Sm2Cu(SO4)2(TeO3)2 (P-1): theory against experiment

Volume
- calculated, r2SCAN: 13.8 Å³/atom
- calculated, r2SCAN+U: 13.81 Å³/atom
- measured: 13.80 Å³/atom (298 K, diffraction)